{"formula": "ordered Sc0.875Ga0.125N", "sg": "P4/mmm, #123", "xc": "HSE", "calculated smallest valence-to-conduction band gap at the same k-point [eV]": 1.016}
{"formula": "VNiGa", "sg": "I4mm", "xc": "r2SCAN+rVV10", "DOS within ~0.2 eV of EF [states/eV per atom]": 0.651, "average electron speed at the Fermi level [10⁵ m/s]": 2.901, "isotropically averaged Drude plasma energy [eV]": 3.970, "basal-plane Drude plasma energy ħω_p [eV]": 3.868, "ħω_p,c [eV]": 4.166, "bulk resistivity × MFP, directional mean [10⁻¹⁶ Ω m²]": 11.92}
{"formula": "beta-Ga2O3", "case": "+2.4% biaxial strain in the (100) plane", "xc": "GGA-PBEsol", "remark": "without LO-TO splitting", "highest-frequency Γ mode without LO–TO splitting [cm⁻¹]": 710, "measured": "unstrained Ga2O3 (beta, monoclinic, C2/m): highest zone-centre phonon 767.3 cm⁻¹ (293 K, polarized micro-Raman)"}
{"formula": "CaFe2Si2", "sg": "I4/mmm", "case": "+1% uniaxial strain along [100]", "xc": "r²SCAN", "DOS within ~0.2 eV of EF [states/eV per atom]": 0.444, "DOS spin polarization near EF [%]": 38.20, "maximum atom-resolved spin moment [μ_B]": 2.279, "E_strain [meV/atom]": 0.342, "uniaxial stress (tension positive) [GPa]": 0.708}
{"formula": "V3Hf3C2N4", "sg": "P3m1, #156", "case": "on the lattice of Ti3V3C2N4", "xc": "r²SCAN", "average nearest-neighbor distance [Å]": 2.068, "Hf-site bond length averaged over the 6 nearest neighbours [Å]": 2.156}
{"formula": "Ga2SSe2", "sg": "Imm2, #44", "xc": "optB88-vdW", "calculated energy gap [eV]": 1.10}
{"formula": "TaWTi2C4", "sg": "R3m", "xc": "GGA-PBEsol", "mean atomic volume [Å³/atom]": 10.2}
{"formula": "BaZnS2O8", "sg": "R-3", "xc": "GGA-PBEsol", "electron band mass [m_e]": 0.53}
{"formula": "InNaSe2", "sg": "P-3m1, #164", "xc": "r2SCAN+rVV10", "calculated energy gap [eV]": 1.68}
{"formula": "CrRbS2", "sg": "R3m, #160", "case": "+2% biaxial strain in the (10-10) plane", "xc": "HSE", "calculated energy gap [eV]": 2.28}
{"formula": "AlAs", "xc": "PET-OMAD-S (machine-learned potential)", "HV (empirical estimate) [GPa]": 5.528, "longitudinal sound speed in the polycrystalline material [km/s]": 5.612, "vt (polycrystal) [km/s]": 3.148, "Debye temperature from elastic wave velocities [K]": 367.3, "measured": "Knoop hardness 5 GPa, longitudinal speed of sound 5.7 km/s (approximate, derived from GaAs/AlAs superlattice line frequencies with elastic model, along growth axis, Raman folded acoustic phonons), Debye temperature 400 K (sphalerite)"}
{"formula": "RuAsSe", "sg": "P21/c, #14", "xc": "r²SCAN", "softest optical mode frequency at q = 0 (negative if unstable) [cm⁻¹]": 120.4, "lattice thermal conductivity at room temperature, averaged over x, y and z [W m⁻¹ K⁻¹]": 27.31, "directionally averaged lattice thermal conductivity at room temperature without isotope scattering [W m⁻¹ K⁻¹]": 30.26}